Calculations on 4H-germanium ([1-100], [0001] shear strain component = +1.12%) with DFT (PBEsol) (remark: without LO-TO splitting) yield a highest optical phonon frequency at Γ of 290 1/cm. In the lab, unstrained Ge (Fd-3m) shows a highest zone-centre phonon of 301 cm⁻¹ (Raman spectroscopy).
Calculations on zinc-blende SiGe with MS2 (remark: without LO-TO splitting) yield a highest optical phonon frequency at Γ of 429 1/cm. In experiments on Si0.5Ge0.5 (diamond-type random alloy, Fd-3m), the highest zone-centre phonon is 490 cm⁻¹ (film, 300 K, Raman scattering).
Calculations on WSiC<sub>2</sub> in P3m1, #156 with DFT (PBE) (remark: without LO-TO splitting) yield a highest optical phonon frequency at Γ of 767 1/cm.
Calculations on In<sub>2</sub>CS in R3m, #160 with PET-MAD-S 1.6 (machine-learned potential) (remark: without LO-TO splitting) yield a highest optical phonon frequency at Γ of 546 1/cm.
Calculations on 1T-NiTe2 in P-3m1 with PBE+D3(BJ) (remark: without LO-TO splitting) yield a highest optical phonon frequency at Γ of 222 1/cm.
Calculations on ScPb<sub>2</sub>BiO<sub>6</sub> in Amm2, #38 with SevenNet-l3i5 (machine-learned potential) (remark: without LO-TO splitting) yield a highest optical phonon frequency at Γ of 586 1/cm.
With DFT (PBEsol), we obtain for RuNiAl<sub>2</sub> in P4/mmm, #123 ([100], [001] shear strain component = +4.5%) (remark: without LO-TO splitting) a highest optical phonon frequency at Γ of 390 1/cm.
With PET-OMat-S (machine-learned potential), we obtain for Zr<sub>2</sub>TiMoSi<sub>8</sub> in P2, #3 (remark: without LO-TO splitting) a highest optical phonon frequency at Γ of 401 1/cm.
With DFT (LDA), we obtain for Si<sub>3</sub>Sn in P-4m2, #115 ((001) in-plane biaxial strain of +1.6%, no out-of-plane cell relaxation) (remark: without LO-TO splitting) a highest optical phonon frequency at Γ of 438 1/cm.
Calculations on HgZnTe<sub>2</sub> in P3m1, #156 (at the lattice parameters of CdZnTe<sub>2</sub>) with SevenNet-l3i5 (machine-learned potential) (remark: without LO-TO splitting) yield a highest optical phonon frequency at Γ of 150 1/cm.
With SevenNet-0+D3(BJ) (machine-learned potential), we obtain for K<sub>2</sub>CaH<sub>2</sub>Br<sub>2</sub> in P4/mmm, #123 (remark: without LO-TO splitting) a highest optical phonon frequency at Γ of 1227 1/cm.
Calculations on WP in P-6m2 with PET-OMat-S (machine-learned potential) (remark: without LO-TO splitting) yield a highest optical phonon frequency at Γ of 390 1/cm.
With DFT (PBE), we obtain for B3 aluminum arsenide (remark: without LO-TO splitting) a highest optical phonon frequency at Γ of 346 1/cm. Experimentally, AlAs (F-43m) has a highest zone-centre phonon of 363 cm⁻¹ (zinc blende, Raman).
Calculations on alpha-SnSe in Pnma (-2.4% biaxial strain in the (100) plane, other dimensions held) with rev-vdW-DF2 (remark: without LO-TO splitting) yield a highest optical phonon frequency at Γ of 175 1/cm.
With DFT (PBEsol), we obtain for PbCaTi<sub>2</sub>O<sub>6</sub> in I-42m, #121 (remark: without LO-TO splitting) a highest optical phonon frequency at Γ of 797 1/cm.
Calculations on zinc-blende mercury sulfide with DFT (PBEsol) (remark: without LO-TO splitting) yield a highest optical phonon frequency at Γ of 171 1/cm. Measurements on HgS (F-43m) find a highest zone-centre phonon of 177 cm⁻¹ (film, optical spectra).
With DFT (PBEsol), we obtain for Ni<sub>2</sub>Zn<sub>2</sub>PAs in P4mm, #99 (remark: without LO-TO splitting) a highest optical phonon frequency at Γ of 277 1/cm.
With DFT (LDA), we obtain for CSi<sub>2</sub>N<sub>4</sub> in P2<sub>1</sub>/m, #11 (remark: without LO-TO splitting) a highest optical phonon frequency at Γ of 1232 1/cm.
Calculations on BaCaSn<sub>2</sub>O<sub>6</sub> in Imm2, #44 with rigid-ion Morse (force field) (remark: without LO-TO splitting) yield a highest optical phonon frequency at Γ of 843 1/cm.
With DFT (LDA), we obtain for Cu2SeTe in P-6m2 (-1.6% uniaxial strain along [0001]) (remark: without LO-TO splitting) a highest optical phonon frequency at Γ of 210 1/cm.
Calculations on titanium dioxide in Fm-3m, #225 (at the lattice parameters of HfO<sub>2</sub>) with DFT (PBEsol) (remark: without LO-TO splitting) yield a highest optical phonon frequency at Γ of 458 1/cm. In experiments on unstrained TiO2 (rutile, P42/mnm), the highest zone-centre phonon is 826 cm⁻¹ (B2g, highest Raman-active mode).
With DFT (PBE), we obtain for rhombohedral BTO (under biaxial strain of +1% in the (0001) plane) (remark: without LO-TO splitting) a highest optical phonon frequency at Γ of 540 1/cm. As measured, unstrained BaTiO3 (R3m) has a highest zone-centre phonon of 522 cm⁻¹ (single crystal, Raman scattering).
With PET-MAD-S 1.6 (machine-learned potential), we obtain for cubic STO (P = 8 GPa) (remark: without LO-TO splitting) a highest optical phonon frequency at Γ of 568 1/cm. When SrTiO3 (cubic perovskite, Pm-3m) at ambient pressure is measured, the highest zone-centre phonon is 546 cm⁻¹ (earlier experimental reports).
Calculations on BaPbHf2O6 in P4/mmm (-1.5% biaxial strain in the (001) plane) with MACE-MPA-0 (machine-learned potential) (remark: without LO-TO splitting) yield a highest optical phonon frequency at Γ of 708 1/cm.
With DFT (PBEsol), we obtain for lithium aluminum disulfide in R3m, #160 (remark: without LO-TO splitting) a highest optical phonon frequency at Γ of 565 1/cm.
Calculations on CrMoO6 in P4mm with DFT (PBEsol) (remark: doubtful: it relaxed to a cell whose proportions differ from the given one's by over 8%; without LO-TO splitting) yield a highest optical phonon frequency at Γ of 1037 1/cm.
With DFT (PBE), we obtain for fluorite CdF2 in Fm-3m (remark: without LO-TO splitting) a highest optical phonon frequency at Γ of 285 1/cm. Measurements on it find a highest zone-centre phonon of 315 cm⁻¹ (300 K, Raman scattering).
Calculations on AgIn in P4/mmm (+0.5% biaxial strain in the (100) plane) with PET-OMat-S (machine-learned potential) (remark: without LO-TO splitting) yield a highest optical phonon frequency at Γ of 116 1/cm.
Calculations on L12 Ni<sub>3</sub>Ge in Pm-3m, #221 (at the lattice parameters of Ni<sub>3</sub>Si) with MACE-MPA-0 (machine-learned potential) (remark: without LO-TO splitting) yield a highest optical phonon frequency at Γ of 304 1/cm.
With PET-MAD-S 1.6 (machine-learned potential), we obtain for YSc<sub>2</sub>GaN<sub>4</sub> in C2/m, #12 (remark: without LO-TO splitting) a highest optical phonon frequency at Γ of 642 1/cm.
Calculations on zirconium diselenide in Fm-3m, #225 with DFT (PBEsol) (remark: without LO-TO splitting) yield a highest optical phonon frequency at Γ of 155 1/cm.
With GFN1-xTB (tight binding), we obtain for SnSi<sub>7</sub>C<sub>8</sub> in P3m1, #156 (remark: without LO-TO splitting) a highest optical phonon frequency at Γ of 870 1/cm.